| compound | space group | system | measured | functional | remark | result |
|---|---|---|---|---|---|---|
| ScBi2SbS6 | No. 1 | - | - | DFT (LDA) | - | enthalpy of mixing ΔH_mix from the R-3 end members ScBi3S6 and ScSb3S6 1.171 meV atom⁻¹ |
| ZrPdSn | No. 216 | under biaxial strain of -1% in the (111) plane | unstrained ZrPdSn (F-43m): volume 21.05 Å³/atom (diffraction) | DFT-PBEsol | - | atomic volume 21 Å³/atom |
| B4PBiSb2 | No. 160 | - | - | DFT-PBEsol | - | formation energy 0.4 eV/atom |
| YNi2Si2 | I4/mmm | -2% biaxial strain in the (110) plane | unstrained YNi2Si2 (I4/mmm): volume 14.97 Å³/atom (diffraction) | DFT (LDA) | - | atomic volume 14 Å³/atom |
| InGa2N2As | No. 44 | under biaxial strain of -0.75% in the (001) plane | - | r²SCAN+D4 | - | DOS within ~0.2 eV of EF 0.108 states/eV per atom |
| MgLaIrGe2 | No. 119 | - | - | r²SCAN+SOC | - | calculated energy band gap 0.0 eV |
| In2Sn2IBr5 | No. 8 | - | - | DFT-PBEsol | - | bulk modulus K 12 GPa |
| Ta6CN5 | P-31m | - | - | DFT (r2SCAN) | - | room-temperature resistivity 28 micro-ohm cm |
| YScAg3 | No. 63 | - | - | hybrid DFT (HSE06) | - | atomic volume 21 Å³/atom |
| 2H-WTe2 | - | uniaxially strained by +1.6% along [0001], zero transverse strain | - | rVV10 | without LO-TO splitting | top zone-centre optical mode 230 cm^-1 |
| 3R-NbS2 | No. 160 | [11-20], [0001] shear strain component = +1.5% | - | r²SCAN+D3(BJ) | - | DOS within ~0.2 eV of EF 0.924 states/eV per atom; Fermi velocity averaged over the Fermi surface 2.187 10⁵ m/s; strain energy 0.146 meV atom⁻¹; stress in shear 0.164 GPa |
| SrSbS2Cl | No. 12 | - | - | DFT-PBEsol | - | electron effective mass m* 0.37 m_e |
| Ni | No. 223 | - | Ni (fcc, Fm-3m): ordered moment 0.6 μB (for Ni, 0 K, neutron diffraction) | AM05 | - | DOS within ~0.2 eV of EF 2.001 states/eV per atom; spin polarisation in the vicinity of the Fermi level -81.98 %; maximum local spin moment 0.656 μB |
| Zr6ScGa2O3 | C2/m | - | - | r²SCAN+D3(BJ)-ATM | - | DOS within ~0.4 eV of EF 0.647 states/eV per atom |
| Lu2TaNbSe8 | No. 3 | - | - | PET-MAD-S 1.6 (machine-learned potential) | - | highest Γ-point phonon frequency of the simulation cell 285.6 cm^-1 |
| Sc3Pt2Zn | No. 123 | - | - | r²SCAN+SOC | doubtful | DOS within ~0.2 eV of EF 0.460 states/eV per atom |
| Sc6WO12 | No. 148 | - | volume 11.64 Å³/atom (diffraction) | MS1 | - | atomic volume 12 Å³/atom |
| Sc2GaAlN4 | No. 82 | - | - | DFT-PBEsol | without LO-TO splitting | top zone-centre optical mode 641 cm^-1 |
| Fr4BiAsP4 | Fmm2 | - | - | DFT (r2SCAN) | - | electron effective mass m* 0.93 m_e |
| NaLi3Be2Te2S2 | No. 8 | - | - | optPBE-vdW | - | electron effective mass m* 0.48 m_e |
| LiAgGa2Se4 | No. 82 | - | - | r²SCAN+D3(BJ) | - | electron effective mass m* 0.18 m_e |
| Pb5SnS5Te | No. 156 | -3% (11-20) biaxial strain, out-of-plane dimension fixed | - | optB88-vdW | - | DOS within ~0.4 eV of EF 0.088 states/eV per atom |
| Cu2ZnSiS2Se2 | No. 42 | under biaxial strain of -1% in the (001) plane | - | BLYP | - | calculated energy band gap 0.5 eV |
| TiPdPb | No. 216 | - | - | hybrid DFT (HSE06) | - | calculated energy band gap 0.6 eV |
| Zr6CN5 | P-3m1 | - | - | mBEEF | - | atomic volume 12 Å³/atom |
| CaCu2SiTe4 | I-42m | - | - | DFT-PBEsol | - | atomic volume 29 Å³/atom |
| Ca2Cu2SbAs | No. 74 | - | - | DFT (LDA) | - | DOS within ~0.4 eV of EF 0.152 states/eV per atom; enthalpy of mixing ΔH_mix from the P4/nmm end members CaCuAs and CaCuSb 12.31 meV atom⁻¹ |
| AuSnAs | No. 160 | - | - | PET-MAD-S 1.6+D3(BJ) (machine-learned potential) | - | formation energy 0.0 eV/atom |
| Y2Rh3Ge | R-3m | - | - | WC | doubtful: it includes the strain energy of another functional's geometry | formation energy -0.9 eV/atom |
| CuRhS2 | No. 164 | - | - | DFT (r2SCAN) | - | atomic volume 15 Å³/atom |
| K2LiYI6 | No. 225 | - | - | hybrid DFT (HSE06) | - | calculated energy band gap 4.0 eV |
| CsK3RbF5 | Cm | - | - | r²SCAN50+SOC | doubtful: it includes the strain energy of another functional's geometry | enthalpy of mixing ΔH_mix from the C2/m end members CsRb4F5 and CsK4F5 2.285 meV atom⁻¹ |